r2SCAN meta-GGA run on cubic BeS2 [Pa-3, cubic] finished: net magnetic moment μ = 0.00 Bohr magnetons per atom
HSE06 hybrid DFT run on tetragonal CdGa2GeAs4 [I-4, tetragonal] finished: computed smallest direct band-gap energy Eg,dir = 0.49 eV
G0W0@r²SCAN, with spin-orbit coupling where it matters, averaged at 300 K, over all directions run on rhombohedral Cs2PbCdBr3Cl3 [R3, rhombohedral], start: r²SCAN, carriers: both finished: mean effective mass of conduction electrons from one-shot GW = 0.41 m₀, direction-averaged hole mass from G0W0 = 0.61 m₀
Meep, on r²SCAN+U with the gap of HSE06 run on rhombohedral Li2SnMoO6 [R3, rhombohedral] finished: WGP extinction ratio at 248 nm = 34.1 dB, pass-axis transmittance of the wire grid at 248 nm = 44 %
BSE on r²SCAN run on monoclinic Rb3KLi2Y2(O2)F10 [C2/c, monoclinic], element: O finished: E_CBM − E_peak for the first O K-edge XANES peak (BSE) = 6.4 eV, O K-edge linear dichroism = 17.32 Mb
r²SCAN+rVV10 run on monoclinic Cs2Ag2Cu2TaVTe8 [P2_1, monoclinic] finished: bulk modulus B = 20 GPa
r²SCAN+rVV10 run on rhombohedral GeSbAsTe [R3m, rhombohedral] finished: ρ_calc = 6.10 g/cc, energy above the convex hull of competing phases = 60 meV/atom, energy of cohesion = 3.13 eV/atom, D(EF) = 0.07 per eV per atom
HSE06 hybrid DFT run on monoclinic ordered Zr0.25Ti0.75O2 [P2, monoclinic] finished: static k value = 63.4
HSEsol run on monoclinic PdAs2 [C2/c, monoclinic] finished: computed smallest direct band-gap energy Eg,dir = 0.99 eV, ρ_calc = 7.40 g/cc, energy above the convex hull of competing phases = 6 meV/atom [observed: PdAs2 (pyrite, Pa-3): density = 7.93 g/cm³ (single crystal, calculated from the measured unit cell)]
r2SCAN meta-GGA run on trigonal CaMg2N2 [P-3m1, trigonal] finished: computed band gap = 2.80 eV [observed: band gap = 3.25 eV (powder, optical reflectance)]
r2SCAN meta-GGA run on orthorhombic ScBeB4 [Cmmm, orthorhombic] finished: computed band gap = 0.00 eV
r²SCAN+rVV10 run on rhombohedral Cu3ScSe3 [R-3, rhombohedral] finished: E_form = -0.78 eV/atom